DFT results

GGA-PBE gives As substituting for Ge (4-fold site) in Ge2Si7C3 (Cm) (1 in 6) a substitution energy E_sub of 0.04 eV.

r²SCAN gives beta-SrSi2 (I41/amd) a cell volume per atom of 22.8 Å³ per atom. In experiments on it, the volume is 22.63 Å³/atom (diffraction).

r²SCAN gives monoclinic Fe4NiPd3B8 (Cm) (remark: doubtful) a density of states within about 0.4 eV of the Fermi energy of 0.286 states/eV per atom.

GGA-PBEsol predicts that the (010) surface of LiAsSe2 (Cc) (13.5 Å film) has an average distance from each atom to its closest neighbor of 2.452 Å, a slab thickness d between the centres of the outermost atoms of 10.98 Å and a minimum nearest-neighbour distance of 2.327 Å.

vdW-DF predicts that the (010) surface of Sc3InAlN5 (Imm2) (4.5 Å film) (remark: doubtful: it includes the strain energy of another functional's geometry) has a specific surface energy of 0.98 J m-2.

SevenNet-l3i5 (machine-learned potential) gives the (110) facet of cubic MoNiSi (F-43m) (film thickness 9.9 Å) a specific surface energy of 1.98 J m-2.

SevenNet-l3i5 (machine-learned potential) gives the (110) facet of cubic zirconium mononitride (film thickness 4.8 Å) a specific surface energy of 2.45 J m-2.

GGA-PBE gives the (001) facet of monoclinic Ni2Cu3 (C2/m) (film thickness 12.1 Å) a vacuum work function of 4.54 eV.

MACE-MPA-0 (machine-learned potential) predicts that the (001) surface of HfOS (P213) (11.3 Å film) has a specific surface energy of 1.38 J m-2.

optB86b-vdW gives the (10-10) facet of trigonal ZrTi (P-3m1) (film thickness 5.3 Å) a vacuum work function of 3.95 eV.

SevenNet-0 (machine-learned potential) gives tetragonal GdYN2 (P4/mmm) (remark: without LO-TO splitting) a maximum zone-center phonon frequency (no LO-TO splitting) of 355 1/cm.

GGA-PBE predicts that the (10-10) facet of rhombohedral TiVC2 (R-3m) (film thickness 4.3 Å) has a specific surface energy of 3.79 J m-2.

HSE06 predicts that the C_N defect in w-aluminum nitride (25% C-doped, under -0.5% (0001) epitaxial strain) has a theoretical largest energy gap near the Fermi level of 2.649 eV and a theoretical energy of the lowest unoccupied state relative to the highest occupied state of 0.000 eV. In experiments on undoped AlN (2H, P63mc), the band gap is 6.2 eV (300 K).

LDA predicts that a sheet of H4CdZnO4 (P2/m) (1 layer) has a theoretical lowest direct band-gap energy E_dir of 2.208 eV.

r²SCAN predicts that the neutral V_Mo defect in trigonal MoCrC2 (P-3m1) (36-atom supercell, elemental reference states) (remark: doubtful: it includes the strain energy of another functional's geometry) has a ΔEf of 4.85 eV.

GGA-PBE gives Li2GaAlO4 (C2221) a unit-cell parameter a of 7.459 Å, a b-axis lattice constant of 7.530 Å, a length of lattice vector c of 6.361 Å, a density ρ of 3.246 g/cm³, an average distance from each atom to its closest neighbor of 1.835 Å and a mean separation ⟨d⟩ between aluminum and its 4 closest neighbors of 1.784 Å.

GGA-PBEsol gives the (11-20) facet of trigonal Ca2SbCl (P3m1) (film thickness 9.2 Å) a theoretical lowest direct band-gap energy E_dir of 1.300 eV.

GGA-PBE predicts that the (11-20) surface of δ-WN (P-6m2) (14.3 Å film) has an average distance from each atom to its closest neighbor of 2.160 Å, a slab thickness d between the centres of the outermost atoms of 12.76 Å and a minimum nearest-neighbour distance of 2.105 Å.

GGA-PBEsol predicts that the (001) facet of monoclinic silicon (C2/m) (H-terminated 7.9 Å slab) has a centre-to-centre vertical distance between the film's highest and lowest atoms other than hydrogen of 7.812 Å and a smallest separation between two non-hydrogen atoms of 2.298 Å.

PBE+D3(BJ) gives the (11-20) facet of rhombohedral GaAl4P5 (R3m) (film thickness 5.8 Å) a CBM depth below vacuum of 5.16 eV.

r2SCAN+rVV10 predicts that the neutral O_i defect in rutile-type zirconium oxide (P4_2/mnm) (O-rich limit, 24-atom supercell) (remark: doubtful: it includes the strain energy of another functional's geometry) has a ΔEf of 1.18 eV.

r²SCAN predicts that orthorhombic TiNb2MoSi8 (C222) has a density of states within about 0.4 eV of the Fermi energy of 0.338 states/eV per atom.

GGA-PBEsol predicts that the (100) facet of orthorhombic Ni3Sn (Pmmn) (film thickness 6.3 Å) (remark: doubtful) has a density of states within about 0.2 eV of the Fermi energy of 1.159 states/eV per atom.

vdW-DF-cx gives cubic Cu3AgBr4 (P-43m) a conduction-band effective mass of 0.17 m_e.

WC gives orthorhombic Hf2ZrAl (Pmm2) a density of states within about 0.4 eV of the Fermi energy of 0.920 states/eV per atom.

r2SCAN+rVV10 gives SnGe (F-43m) a density of states within about 0.4 eV of the Fermi energy of 0.035 states/eV per atom and a ΔE_mix vs. Fd-3m Ge and Fd-3m Sn of 28.14 meV/atom.

revPBE predicts that the (10-10) facet of hcp elemental silver (P6_3/mmc) (film thickness 9.9 Å) (remark: doubtful) has a density of states within about 0.2 eV of the Fermi energy of 0.245 states/eV per atom.

GGA-PBE predicts that monoclinic potassium aurate (P2_1/c) has a cell volume per atom of 16.5 Å³ per atom. Experiment gives KAuO2 (Pmmm) a volume of 15.75 Å³/atom (diffraction).

r²SCAN predicts that the (100) facet of tetragonal hafnium dioxide (P4_2/nmc) (film thickness 8.8 Å) (remark: doubtful) has a minimum nearest-neighbour distance of 1.993 Å.

r²SCAN predicts that the (100) facet of tetragonal TiMoC (I-4m2) (film thickness 8.5 Å) has a vacuum work function of 4.00 eV.

LDA gives zinc blende cadmium telluride (F-43m) (remark: doubtful) an average electronic part of the relative permittivity of 10.10 and a polarization-averaged long-wavelength refractive index of 3.178. Experimentally, it has an electronic permittivity of 6.9 (298 K) and a refractive index of 2.67 (at 2000 nm).

GGA-PBE predicts that the (100) surface of ZrTiO4 (I-4m2) (7.8 Å film) has a valence band maximum below the vacuum level of 6.80 eV.